Simulation summary

Ta3NiSi4 [Pm] by r2SCAN => DOS near EF (about ±0.2 eV) 0.409 states/eV per atom
La2VMoN4 [P-6m2] by PBE => DOS near EF (about ±0.2 eV) 0.394 states/eV per atom
PbZrO3 [P4mm] by PBE => energy relative to the I4/m phase -24.45 meV atom⁻¹
zinc-blende AlP [F-43m], -2% biaxial strain in the (001) plane by PBEsol (remark: without LO-TO splitting) => highest Γ-point phonon frequency 451 cm⁻¹ [experimental value: unstrained AlP (F-43m): zone-centre TO phonon = 440.3 cm⁻¹]
ordered Mg0.5Zn0.5O [P3m1], P3m1 ordering, 33% unlike pairs by SevenNet-l3i5 (machine-learned potential) => mean atomic volume 12 A^3/atom
In9Ga3Se6TeS5 [P31m], under biaxial strain of -1% in the (0001) plane by PBEsol+D3(BJ) => calculated minimum direct energy gap 0.676 eV
AlIn [P4/mmm] by PBE (remark: without LO-TO splitting) => highest Γ-point phonon frequency 194 cm⁻¹
ZnSnN2 [P3m1] by PBE => theoretical density 6.257 g/cc, mean NN distance 2.065 Å, lattice parameter a 3.424 Å, c 5.544 Å, average distance from the Sn site to its 4 nearest neighbors 2.115 Å
Zn6S5Se [P3m1] by HSE06@PBE => calculated minimum direct energy gap 2.740 eV
2H-WSe2 [P63/mmc], +2% biaxial strain in the (0001) plane by optB88-vdW (remark: without LO-TO splitting) => highest Γ-point phonon frequency 289 cm⁻¹ [experimental value: unstrained WSe2 (P63/mmc): highest zone-centre phonon = 310 cm⁻¹ (resonant Raman scattering)]
GaAl2Bi3 [Imm2], at the lattice parameters of GaAl2Sb3 by HSE06 => calculated minimum direct energy gap 0.345 eV
Cu2GaAlO4 [P-3m1] by WC => formation enthalpy -1.7 eV atom⁻¹
TaSbO5 [Cmcm] by mBJ => electron band mass 0.48 mₑ
Cd3STe2 [Cm], under biaxial strain of +1.2% in the (001) plane by HSE06@PBE => calculated minimum direct energy gap 0.899 eV
PbSiBi2 [R3m] by r2SCAN+rVV10 => formation enthalpy 0.4 eV atom⁻¹
ordered In0.5Ga0.5N [P3m1] by GFN1-xTB (tight binding) => wavenumber of the lowest-lying optical phonon at the Brillouin zone centre (negative if imaginary) 78.82 cm⁻¹
MoWSe4 [P-6m2] by PBE+D3(BJ) => calculated bandgap 0.8 eV [experimental value: Mo0.5W0.5Se2 (monolayer, P63/mmc): optical gap = 1.65 eV (monolayer, 12 K, photoluminescence)]
Al [Fm-3m] by vdW-DF-C09 => DOS near EF (about ±0.2 eV) 0.385 states/eV per atom, mean carrier speed at the Fermi energy 14.93 10⁵ m/s
Y2ScInN4 [P2/m] by RPBE => calculated bandgap 0.9 eV
GeSi2O6 [C222], ε_[001] = +2%, uniaxial by PBE (remark: doubtful) => minimum first-shell distance around Ge 1.761 Å, longest center-to-vertex distance in the Ge coordination polyhedron 1.761 Å
Ti4FeIr2Cu [R-3m] by PBEsol => formation enthalpy -0.6 eV atom⁻¹
In5NP3As [Cc], Cc ordering, 42% unlike pairs by PBE+D3(BJ) => formation enthalpy -0.1 eV atom⁻¹
HgSiNP [P3m1] by HSE06+D3(BJ) => calculated minimum direct energy gap 0.889 eV
Ca2CdCuS4 [P4/mmm] by PET-OMAD-S (machine-learned potential) => C44 21.21 GPa, Poisson's ratio (Hill) 0.293, aggregate compressional wave velocity VP 5.356 km/s, aggregate shear-wave velocity VS 2.896 km/s, Debye characteristic temperature from elastic data 355.1 K